Computed values

Formula; Symmetry; Case; Theory; Cell volume per atom [Å³/atom]; observed
rhombohedral PbAs2O2Te2; No. 166; -; r2SCAN+rVV10; 21.1; -
FeSi-type OsSi; P213; +1% biaxial strain in the (111) plane; r2SCAN; 13.7; unstrained OsSi (P213): volume 13.22 Å³/atom (diffraction)